DFT results

Formula, Space group, Method, Result, lab value
tetragonal TiTaB2, "P4/mmm, #123", MACE-MPA-0 (machine-learned potential), shear modulus (Hill average) 145.4 GPa; Young's modulus (Hill average) 362.0 GPa; elastic constant C11 421.7 GPa; elastic constant C12 206.0 GPa; elastic constant C13 80.96 GPa; elastic constant C33 551.5 GPa, -
rock-salt RbI, -, GGA-PBE, shear modulus (Hill average) 4.84 GPa; Young's modulus (Hill average) 12.39 GPa; elastic constant C11 21.87 GPa; elastic constant C12 3.20 GPa; elastic constant C44 3.01 GPa; Poisson's ratio (Hill average) 0.281, "shear modulus 5.03 GPa, Young's modulus 13.04 GPa (NaCl structure, polycrystal, 298 K, Voigt-Reuss-Hill average of single-crystal constants, from single-crystal elastic constants), C11 25.6 GPa (single crystal, 298 K, adiabatic), C12 3.776 GPa (NaCl type, single crystal, 298 K), C44 2.78 GPa (NaCl structure, single crystal, 298 K, adiabatic, ultrasonic), Poisson's ratio 0.303 (isotropic average of measured elastic constants)"